Calculated properties

Crystal & Symmetry & Case & Functional & Remark & Result & experimental value \\
\hline
TiHf2SiO8 & I-4m2, #119 & under 6 GPa & PBEsol & without LO-TO splitting & highest Γ-point phonon frequency 987 1/cm & - \\
VTe2 & P-3m1, #164 & [1-100]–[0001] shear strain: +2.4% & r2SCAN+SOC & - & maximum absolute local orbital moment 0.022 μB & - \\
MgZn2S3 & P3m1 & - & PBEsol+D3 & - & computed band gap 2.35 eV & - \\
cubic NbC & - & (110) in-plane biaxial strain of +2%, no out-of-plane cell relaxation & r2SCAN & - & DOS near EF (about ±0.2 eV) 0.370 states/eV per atom; average band velocity magnitude at EF 8.074 10⁵ m/s; polarization-averaged intraband plasma energy 7.411 eV; direction-averaged resistivity scaling figure of merit (ρ0λ) 7.367 10⁻¹⁶ Ω m²; strain-induced change in total energy 20.02 meV atom⁻¹; mean in-plane normal stress in the tension-positive convention 13.56 GPa & - \\
LaLiNaCsI6 & R3, #146 & - & r2SCAN & - & static dielectric constant κ 8.7 & - \\
ZnSrAsF & P4/nmm, #129 & - & PBEsol+D3(BJ) & - & computed band gap 0.65 eV & - \\
NiTaSi & F-43m, #216 & under 20 GPa & r2SCAN & without LO-TO splitting & highest Γ-point phonon frequency 357 1/cm & - \\
In5As3SO2 & Pmm2, #25 & - & PBEsol & - & lowest zone-centre optic mode frequency (negative when imaginary) -28.43 1/cm & - \\
HRhS2 & Pmn21, #31 & +2% (010) biaxial strain & r2SCAN+D3(BJ) & - & lowest zone-centre optic mode frequency (negative when imaginary) 97.39 1/cm & - \\
vacancy-ordered double perovskite PbCs2Cl6 & - & - & MVS & - & computed smallest direct gap 2.630 eV & - \\
Mo2Ti3 & R-3m, #166 & - & EAM (force field) & - & bulk modulus 145 GPa & - \\
Au4Al & C2/m & on the lattice of Zn4Al & r2SCAN & - & DOS near EF (about ±0.2 eV) 0.241 states/eV per atom & - \\
CeHI2 & P63/mmc, #194 & - & rVV10 & - & enthalpy of formation -1.46 eV per atom & - \\
SnTiHfO6 & P312, #149 & - & r2SCAN & - & lattice parameter a 5.166 Å; cell length c 4.457 Å; mass per unit volume 7.109 g cm⁻³; mean distance to the closest neighbouring atom 1.994 Å; smallest first-neighbour distance of tin 2.094 Å; longest Sn bond length in the first coordination shell 2.094 Å & - \\
γ′-AlNi3 & Pm-3m, #221 & +2.4% (110) biaxial strain & HSE06 & - & DOS near EF (about ±0.2 eV) 0.236 states/eV per atom; spin polarization near the Fermi level 19.72 %; highest spin magnetic moment among all atomic sites 0.557 μB; strain-induced change in total energy 14.04 meV atom⁻¹; mean in-plane normal stress in the tension-positive convention 8.091 GPa & unstrained AlNi3 (cubic Cu3Au type (L1_2), Pm-3m): ordered moment = 0.075 μB (for Ni, magnetisation) \\
Zr4N4At3Br & Fmm2 & - & rVV10 & - & bulk modulus 42 GPa & - \\